Simulation summary

[PET-OMAD-S (machine-learned potential)] Ge₃Y₂Zn (P6̄m2): lowest optical phonon frequency at Γ (imaginary shown as negative) = 57.57 cm-1
[PBEsol] Al₅AsN₂P₂ (R3m): formation enthalpy = -0.55 eV atom⁻¹
[HSE06] ClLuMoO₄ (P1̄), +2% (001) biaxial strain, out-of-plane dimension fixed: computed bandgap = 3.96 eV
[r2SCAN] ordered CsYMg₀.₅Zn₀.₅Se₃ (Amm2): a-axis lattice constant = 11.09 Å, unit cell dimension b = 4.205 Å, unit cell dimension c = 16.07 Å, crystal density = 4.464 g/cc, ⟨d_NN⟩ = 2.754 Å
[HSE06] GePb₅Sn₂ (Pm), +1.5% equibiaxial strain in (001): mean density of states in a window of roughly ±0.2 eV centred on E_F = 0.140 states/eV per atom, energy difference ΔE with respect to the unstrained lattice = 3.671 meV/atom, average of the two in-plane principal stresses (tension taken as positive) = 1.034 GPa
[SevenNet-l3i5 (machine-learned potential)] Au2Ga2Te3Se (C2), -3.6% biaxial strain in the (001) plane: energy difference ΔE with respect to the unstrained lattice = 11.74 meV/atom, average of the two in-plane principal stresses (tension taken as positive) = -1.756 GPa
[TPSS] CaO₃Pd (Cmcm) (remark: doubtful: it includes the strain energy of another functional's geometry): formation enthalpy = -1.53 eV atom⁻¹
[r2SCAN] beta-MoO₃: highest Γ-point phonon frequency of the simulation cell = 1024 cm-1
[optPBE-vdW] Y2OS2 (Cmc21): computed minimum vertical band gap = 2.587 eV
[SevenNet-l3i5+D3(BJ) (machine-learned potential)] FeGeK₂Te₄ (I4̄2m): compression modulus = 21 GPa
[HSE03] MgPd2Al (Fm-3m): mean density of states in a window of roughly ±0.2 eV centred on E_F = 0.320 states/eV per atom, avg. Fermi velocity v_F = 10.78 10⁵ m/s
[PET-MAD-S 1.6 (machine-learned potential)] ordered Sr₀.₅Ca₀.₅Mg₂PAs (Cm): cell volume per atom = 23.3 A^3/atom
[MACE-MPA-0 (machine-learned potential)] AlCaGe₂Mg (I4̄m2): lowest optical phonon frequency at Γ (imaginary shown as negative) = 81.44 cm-1
[PBEsol+SOC] VMnIrPt (Pmmm) (remark: doubtful): magnetic moment = 0.34 μB per atom
[PBEsol+D3(BJ)] N (C2/c), uniaxial strain ∥ [001]: +2%: computed minimum vertical band gap = 7.383 eV [measured: N2 (Pa-3): optical gap 8.5 eV (film, 6 K, VUV absorption)]
[r2SCAN] Co₃GeNiSi₃ (R3): formation enthalpy = -0.36 eV atom⁻¹
[HSE06] N₂NbV (P3m1): compression modulus = 260 GPa
[r2SCAN+SOC] ordered PbS₀.₇₅Se₀.₂₅ (I4/mmm): formation enthalpy = -0.56 eV atom⁻¹
[HSE06] BaS₂ (I4/mcm): computed minimum vertical band gap = 2.599 eV
[r2SCAN] CoMo₂Ti₃ (P4/mmm): a-axis lattice constant = 3.096 Å, unit cell dimension c = 9.341 Å, crystal density = 7.317 g/cc, ⟨d_NN⟩ = 2.675 Å
[PBEsol] Ca4Pd4ZnCd (C2/m): mean density of states in a window of roughly ±0.2 eV centred on E_F = 0.414 states/eV per atom, G_VRH = 28.57 GPa, Young's modulus E in the Hill approximation = 75.34 GPa, Hill-averaged Poisson ratio = 0.319, longitudinal wave velocity of the polycrystalline aggregate = 4.251 km/s, transverse elastic wave velocity in the polycrystal = 2.194 km/s
[r2SCAN+D4] 10H-SiC (P3m1), at 12 GPa: computed bandgap = 2.38 eV [measured: SiC (α, P63mc) at ambient pressure: band gap 3.0 eV (300 K, indirect)]
[HSE06] Sc2InS (R3m): computed bandgap = 0.00 eV
[r2SCAN+D3(BJ)-ATM] Mg2CdZnSe4 (Amm2) (remark: doubtful: it includes the strain energy of another functional's geometry): formation enthalpy = -1.11 eV atom⁻¹